Task: estimate the PBEsol result for Pb substituting for Sb in Zr5Al2Sb [Fmmm] (1 in 4).
Answer: density of states within about 0.4 eV of the Fermi level 1.121 states/eV per atom

Task: estimate the HSE06 result for monoclinic MgZn$_3$W$_4$O$_{16}$ [P2].
Answer: computed widest gap near the Fermi level 4.493 eV and computed gap between filled and empty levels 4.493 eV

Task: estimate the optB88-vdW result for a neutral Si interstitial in YAg2Si2 [I4/mmm] (25-atom cell, from the pure elements) (remark: doubtful: it includes the strain energy of another functional's geometry).
Answer: formation energy 3.70 eV

Q: What does CAM-B3LYP give for a neutral O vacancy (site 1 of 3) in SrZrGeO5 [C2/c] (32-atom cell)?
A: The computed widest gap near the Fermi level is 4.966 eV and the computed gap between filled and empty levels is 3.839 eV.

Task: estimate the HSE06 result for the (001) surface of MgHf4N5 [I4/m] (8.9 Å film).
Answer: work function 1.57 eV

Q: What does PET-OMat-S (machine-learned potential) give for monoclinic Y$_3$RhNi [P2$_1$/m]?
A: The lowest optical phonon at the zone centre (negative if imaginary) is 64.25 cm⁻¹.

Task: estimate the PBEsol result for Fe substituting for Co in ScCoTiSi2 [C2/m] (1 in 6).
Answer: substitution energy 0.30 eV

Task: estimate the r2SCAN result for a cadmium substitutional on indium in tetragonal Zr$_2$InAl [I-4m2] (dopant: Cd, 11.1%).
Answer: density of states within about 0.4 eV of the Fermi level 0.616 states/eV per atom

Q: What does PBEsol give for a (001) thin film of Au$_5$Ag$_6$Ga (~12 Å slab cut parallel to the {110} planes of the tetragonal parent structure)?
A: The lattice constant a is 4.022 Å, the lattice constant b is 8.335 Å, the mean distance to the nearest neighbour is 2.795 Å and the height between the outermost atoms is 10.03 Å.

Q: What does r²SCAN+rVV10 give for a 2D sheet of monoclinic ScBiSb$_2$Se$_6$ [Cm] (2L) (remark: doubtful)?
A: The ionization potential is 4.98 eV.

Task: estimate the HISS result for hexagonal ScCu$_3$Ga$_2$(10-10) surface [P6$_3$/mmc] (10.7 Å thick) (remark: doubtful).
Answer: work function 4.61 eV

Task: estimate the DD-r²SCANH result for a neutral phosphorus vacancy in trigonal B$_6$PAs$_3$Sb$_2$ [P3m1] (48-atom simulation cell) (remark: doubtful: the cell, or its vacuum, may be too small for this result).
Answer: computed widest gap near the Fermi level 0.847 eV, computed gap between filled and empty levels 0.847 eV and largest spin moment on one atom 0.417 μB

Task: estimate the r2SCAN result for an iodine substitutional on bromine (site 2 of 3) in monoclinic La$_4$AuBr$_5$ [C2/m] (substitution level 1/15).
Answer: substitution energy 0.54 eV

Task: estimate the r2SCAN result for tetragonal W$_4$Rh$_5$Zn(101) surface [P4/mmm] (10.9 Å thick).
Answer: surface energy 3.00 J/m2

Task: estimate the r²SCAN+rVV10 result for orthorhombic CaTiN$_2$(100) surface [Pmmn] (5.4 Å thick).
Answer: electron affinity 1.88 eV

Task: estimate the r2SCAN result for NiBiF5 [C2/c] (remark: not the ground state).
Answer: largest spin moment on one atom 1.767 μB

Task: estimate the r²SCAN+D3(BJ) result for monoclinic BaBi$_2$O$_4$ [C2/m].
Answer: volume 19.1 Å³/atom

Q: What does HSE12s give for MgYAu2 [Fm-3m]?
A: The density of states within about 0.4 eV of the Fermi level is 0.476 states/eV per atom.

Task: estimate the r2SCAN result for a sulfur substitutional on oxygen in tetragonal La$_4$Cu$_2$O [I4/mmm] (substitution level 1/5).
Answer: density of states within about 0.4 eV of the Fermi level 0.808 states/eV per atom

Q: What does r²SCAN+rVV10 give for MgZn2-type BaMg$_2$?
A: The density of states within about 0.4 eV of the Fermi level is 0.769 states/eV per atom.

Q: What does BEEF-vdW give for Sr3MgC8 [Cm] (remark: doubtful)?
A: The hole mass (harmonic mean over directions) is 7.649 m_e.

Q: What does HSE06 give for a zinc substitutional on titanium in hexagonal TiB$_2$ (substitution level 1/8)?
A: The density of states within about 0.4 eV of the Fermi level is 0.129 states/eV per atom.

Q: What does PBEsol give for a neutral tin vacancy in rhombohedral CdAl$_2$SnO$_6$ [R3] (40-atom supercell, elemental reference states)?
A: The formation energy is 10.02 eV.

Task: estimate the r2SCAN result for rhombohedral Ag$_3$Cu$_2$Al$_2$ [R3m].
Answer: density of states within about 0.4 eV of the Fermi level 0.275 states/eV per atom

Task: estimate the LDA result for orthorhombic Hf$_2$ZrTiN$_2$ [Amm2].
Answer: density of states within about 0.4 eV of the Fermi level 0.494 states/eV per atom

Task: estimate the HSE06 result for CsAgCl2 [P4/nmm].
Answer: volume 32.6 Å³/atom
In the lab, CsAgCl2 (Cmcm) shows a volume of 29.84 Å³/atom (diffraction).

Q: What does r2SCAN give for trigonal Ti$_3$VAl$_2$N$_2$(11-20) surface [P3m1] (4.4 Å thick)?
A: The work function is 3.71 eV.

Task: estimate the r2SCAN result for a neutral mercury vacancy (site 2 of 3) in trigonal CdHgSe$_2$ [P3m1] (36-atom simulation cell).
Answer: mean outward shift of the defect site's first shell of neighbours -0.188 Å and largest shift of a host atom 0.200 Å

Q: What does HSE06 give for trigonal Y$_3$AsS$_2$(10-10) surface [P-3m1] (3.4 Å thick) (remark: doubtful: the k-points may have missed a band edge, or a crossing of bands)?
A: The ionization potential is 4.55 eV.

Q: What does HSE06 give for tetragonal BaMg$_2$LaCo [P4/mmm]?
A: The density of states within about 0.4 eV of the Fermi level is 0.523 states/eV per atom.

Task: estimate the SCAN+rVV10 result for a sulfur substitutional on nitrogen in delta′-Ti$_2$N [I4$_1$/amd] (substitution level 1/10) (remark: doubtful: it includes the strain energy of another functional's geometry).
Answer: substitution energy 2.72 eV

Q: What does HSE06 give for rhombohedral AgAl$_7$(11-20) surface [R-3m] (7.2 Å thick)?
A: The computed band gap is 0.00 eV.